Computed values

When copper germanium sulphide (Cu2GeS3) in Imm2, #44 is calculated with GGA-PBEsol, the mean atomic volume is 18.0 A^3/atom.
We ran r2SCAN+rVV10 on Sn2Ge2SeSTe2 in Pm, #6 and found that its conduction-band effective mass is 0.29 mₑ.
When CdAgRbSe2 in I-4m2, #119 is calculated with LDA, the conduction-band effective mass is 0.10 mₑ.
We ran r²SCAN on NbRuSrBaO6 in R-3m, #166 (m/n superlattice, m = 2, n = 2) and found that its net magnetic moment μ is 0.10 Bohr magnetons per atom.
We ran LDA on a sheet of silicon(IV) sulfide (SiS2) and found that its ionization potential is 6.60 eV.
When Pt3Ni3Cu2Rh2Ta2 in R3m, #160 (m/n superlattice, m = 2, n = 2) is calculated with r²SCAN, the DOS within ~0.4 eV of E_F is 0.890 states/eV per atom.
We ran GGA-PBEsol on WTaHf2Si2 in P21/m, #11 (m/n superlattice, m = 4, n = 4) and found that its reflectivity R(λ = 589 nm) is 50.57 %, its RI at 589 nm is 3.466, its k (589 nm) is 2.847, its RI at 193 nm is 2.049 and its k (193 nm) is 2.048.
We ran r²SCAN on TiHoGe in P4/nmm, #129 (remark: doubtful) and found that its mean atomic volume is 20.8 A^3/atom. In experiments on TiHoGe (P4/nmm), the volume is 20.30 Å³/atom (diffraction).
When SnHgSe in Cmme, #67 is calculated with AM05, the reflectivity R(λ = 589 nm) is 58.77 %, the RI at 589 nm is 4.400, the k (589 nm) is 3.679, the RI at 193 nm is 0.995 and the k (193 nm) is 1.571.
We ran r²SCAN on Sc4CuAuZnAl in R3m (1 + 1 superlattice) and found that its mean atomic volume is 18.6 A^3/atom.
We ran AM05 on Y2Si3Ge3 in Amm2, #38 (m/n superlattice, m = 1, n = 1) and found that its DOS within ~0.4 eV of E_F is 0.336 states/eV per atom.
We ran r2SCAN+rVV10+SOC on a sheet of MnSeTe (parallel bilayer, Se-on-Se stacking) and found that its DOS within ~0.2 eV of E_F is 0.370 states/eV per atom, its maximum atom-resolved spin moment is 3.567 μB and its maximum absolute local orbital moment is 0.038 μB.
When Ni2IrCoV2Si6 in Pc, #7 (m/n superlattice, m = 2, n = 2) is calculated with PBE0, the calculated band-gap energy is 1.24 eV.
When CoZrGe in Pnma, #62 is calculated with r2SCAN+rVV10, the DOS within ~0.4 eV of E_F is 0.665 states/eV per atom.
When PtCo2Ti in P4/mmm, #123 is calculated with PET-OMat-S (machine-learned potential), the mean atomic volume is 12.8 A^3/atom.
When TaNbNi3 in P21/m (2 + 2 superlattice) is calculated with GGA-PBEsol, the mean atomic volume is 13.3 A^3/atom.